DFT results

GGA-PBE gives sodium yttrium tetrafluoride (R-3m) (at a pressure of 5 GPa) an average volume per atom of 13.3 Å^3/atom.

GGA-PBE predicts that O4 Ti1 W1 (Cmmm) has an average volume per atom of 11.1 Å^3/atom.

PET-OMat-S (machine-learned potential) gives Ba2 O6 Ti1 Zr1 (Pmm2) an average volume per atom of 14.4 Å^3/atom.

PET-OMAD-S (machine-learned potential) gives low-temperature lithium orthoarsenate an average volume per atom of 10.6 Å^3/atom.

LDA predicts that Pb2Si (Imm2) (-0.75% uniaxial strain along [100]) has an average volume per atom of 32.6 Å^3/atom.

r²SCAN gives In4Al2P3Sb3 (Cm) (+2.4% uniaxial strain along [100]) an average volume per atom of 28.4 Å^3/atom.

GFN1-xTB (tight binding) predicts that anatase TiO2 (I41/amd) (+3% biaxial strain in the (001) plane) has an average volume per atom of 10.4 Å^3/atom. Experimentally, unstrained TiO2 (I41/amd) has a volume of 11.17 Å³/atom (diffraction).

GGA-PBEsol predicts that In1 Sn1 Te2 (P4/mmm) (-0.5% (001) biaxial strain) has an average volume per atom of 30.0 Å^3/atom.

EAM (force field) gives TiMoAl4 (Amm2) (+2% biaxial strain in the (010) plane) (remark: doubtful: it relaxed to a cell whose proportions differ from the given one's by over 8%) an average volume per atom of 17.5 Å^3/atom.

rigid-ion Morse (force field) gives Ba1 Ca1 O6 Zr2 (Amm2) an average volume per atom of 14.4 Å^3/atom.

GGA-PBE gives Co2 Rh1 (P-3m1) an average volume per atom of 12.3 Å^3/atom.

MACE-MPA-0 (machine-learned potential) gives C1 P4 Zr4 (I4/mmm) an average volume per atom of 24.4 Å^3/atom.